compound, space group, case, theory, result, measured
rhombohedral CdS5Zn4, R3m, (10-10) in-plane biaxial strain of +2.4%, r²SCAN+rVV10, theoretical lowest direct bandgap 1.859 eV, "CdS5Zn4 (alloy, F-43m): band gap = 3.25 eV (film, 190 nm, optical absorption)"
tetragonal Al2As3In, I-4m2, -, GW (G0W0@PBEsol), theoretical lowest direct bandgap 1.814 eV, -
hexagonal NaPSn, P63mc, (10-10) in-plane biaxial strain of +2%, RPBE, theoretical lowest direct bandgap 0.750 eV, -
trigonal S3TeW2, P3m1, -, HSE06, theoretical lowest direct bandgap 1.318 eV, -
rhombohedral Al2S3, R-3c, (0001) in-plane biaxial strain of -3%, HSE06@PBE, theoretical lowest direct bandgap 3.364 eV, "unstrained Al2S3 (α, P61): band gap = 4.1 eV (300 K)"
rhombohedral F3LiMn, R-3, (11-20) in-plane biaxial strain of -1.5%, B3LYP, theoretical lowest direct bandgap 5.764 eV; max. atomic spin moment m_s 4.593 μ_B, -
cubic SrTiO3, Pm-3m, -, HSE03, theoretical lowest direct bandgap 3.300 eV, smallest direct gap = 3.74 eV (photoelectrolysis quantum efficiency)
SnGe2SiO8, Cmmm, "-1.5% uniaxial strain along [100], other dimensions held", HSE06@PBE, theoretical lowest direct bandgap 3.851 eV, -
CdI2-type Br2Mg, -, "(0001) in-plane biaxial strain of +1%, no out-of-plane cell relaxation", GW (G0W0@PBE), theoretical lowest direct bandgap 6.327 eV, unstrained Br2Mg (P-3m1): band gap = 8.2 eV
orthorhombic Hf2O8TiZr, C222, -, PBEsol, theoretical lowest direct bandgap 3.010 eV, -
orthorhombic As2Cs2Pd, Cmcm, -, WC, theoretical lowest direct bandgap 0.984 eV, -
orthorhombic AsB3Sb2, Imm2, -, HSE06+D3(BJ), theoretical lowest direct bandgap 1.931 eV, -